{"formula": "Ge2C3", "sg": "Cm", "xc": "RPA@r2SCAN", "formation energy [eV atom⁻¹]": 0.6}
{"formula": "K4Ag2SbBi", "sg": "Amm2", "case": "neutral Bi vacancy, 32-atom cell, from the pure elements", "xc": "PET-OMat-S (machine-learned potential)", "defect formation enthalpy ΔHf [eV]": 2.0}
{"formula": "In2AgNiPd", "sg": "P3m1", "xc": "PBEsol", "volume [Å³ per atom]": 18}
{"formula": "Li2NbO3", "sg": "C2/m", "case": "V substituting for Nb, 1 in 6", "xc": "SCAN+rVV10", "remark": "doubtful: it includes the strain energy of another functional's geometry", "substitution energy [eV]": -0.2}
{"formula": "Ir3Sc2Y", "sg": "P4/mmm", "case": "(110) facet, 6.8 Å thick", "xc": "LDA", "remark": "doubtful: it includes the strain energy of another functional's geometry", "surface formation energy [J m⁻²]": 2.1}
{"formula": "Sn4Cu2Au", "case": "(0001)-oriented film, slab thickness of about 9 Å, indexed in the ordered cell, Sn atoms nearest the surface replaced with In", "xc": "HSE06", "DOS within ~0.2 eV of EF [states/eV per atom]": 0.471}
{"formula": "Al7Ga2W2", "sg": "C2/m", "case": "(010) facet, 8.1 Å thick", "xc": "HSE06", "DOS within ~0.2 eV of EF [states/eV per atom]": 0.449}
{"formula": "Ir2Fe", "sg": "C2/m", "case": "(100) facet, 9.3 Å thick", "xc": "MACE-MPA-0 (machine-learned potential)", "remark": "not the ground state", "surface formation energy [J m⁻²]": 2.9}
{"formula": "Pd2WNbSi2", "sg": "P21/m", "xc": "PBEsol", "volume [Å³ per atom]": 15}
{"formula": "MnCa2Br6", "sg": "C2/m", "case": "2D sheet, 1-layer-thick film", "xc": "HSE06", "theoretical electronic band gap [eV]": 4.7}
{"formula": "ordered Hf0.5Ti0.5O2", "sg": "I41md", "measured": "Hf0.5Ti0.5O2 (columbite-type (alpha-PbO2), disordered cations, Pbcn): bulk modulus = 147 GPa (ceramic, 300 K, high-pressure x-ray diffraction)", "xc": "SevenNet-l3i5 (machine-learned potential)", "bulk modulus K [GPa]": 210}
{"formula": "ordered PtGe0.5Si0.5", "sg": "Pmma", "case": "(100) facet, 4.9 Å thick", "xc": "r2SCAN+rVV10", "remark": "doubtful: the k-mesh, or the interpolation on it, may be too coarse", "E_vac − EF [eV]": 5.0}
{"formula": "V2Pd", "sg": "Fd-3m", "case": "neutral H interstitial, 24-atom cell, V-rich", "xc": "SevenNet-0 (machine-learned potential)", "defect formation enthalpy ΔHf [eV]": -0.7}
{"formula": "Cu3Pt", "sg": "I4/mmm", "case": "(100) facet, 9.3 Å thick", "xc": "HSE06", "remark": "doubtful", "DOS within ~0.2 eV of EF [states/eV per atom]": 0.181}
{"formula": "Sr6SSe3Te2", "sg": "C2/m", "xc": "r2SCAN", "formation energy [eV atom⁻¹]": -2.2}
{"formula": "Sn2In3IrLa3", "sg": "P31m", "case": "neutral In monovacancy (VIn), 27 atoms per supercell", "xc": "r2SCAN", "DOS within ~0.4 eV of EF [states/eV per atom]": 0.403}
{"formula": "Mg3RhAl3Si2", "sg": "P31m", "case": "neutral B interstitial, 54-atom cell, from the pure elements", "xc": "LAK", "remark": "doubtful: it includes the strain energy of another functional's geometry", "defect formation enthalpy ΔHf [eV]": 0.8}
{"formula": "Al3Pd2RhHf3", "case": "(10-10)-oriented film, slab thickness of about 12 Å, indexed in the ordered cell, Pd atoms nearest the surface replaced with Li", "xc": "PBEsol", "DOS within ~0.2 eV of EF [states/eV per atom]": 0.887}
{"formula": "Heusler ScCu2Ga", "sg": "Fm-3m", "case": "(110) surface, 6.5 Å film", "xc": "HSE06", "theoretical electronic band gap [eV]": 0.0}
{"formula": "half-Heusler SnIrMn", "xc": "PBEsol", "elastic stiffness constant C44 [GPa]": 29.44, "largest local magnetic moment (spin contribution) [Bohr magnetons]": 3.473, "VRH Poisson's ratio": 0.396, "longitudinal sound velocity vl (polycrystalline) [km/s]": 4.017, "transverse wave speed cT in a polycrystalline solid [km/s]": 1.669, "θD from the mean sound velocity [K]": 212.1}
{"formula": "Al2InP2As", "sg": "I-4m2", "case": "(100) facet, 8.0 Å thick", "xc": "LDA", "theoretical electronic band gap [eV]": 1.2}
{"formula": "Cr2TeO6", "sg": "P42/mnm", "case": "(001) surface, 18.3 Å film", "xc": "HSE06", "remark": "doubtful: the cell's symmetry or starting geometry may have kept it from a lower structure", "magnetization M [μ_B/atom]": 0.6}
{"formula": "SrCaCdP2", "sg": "Cmc21", "xc": "r2SCAN+rVV10", "theoretical electronic band gap [eV]": 1.4}
{"formula": "IrTa4", "sg": "I4/m", "case": "Cu at the Ir position (CuIr), on 1 of 5 sublattice sites", "xc": "r2SCAN", "substitution energy [eV]": 2.2}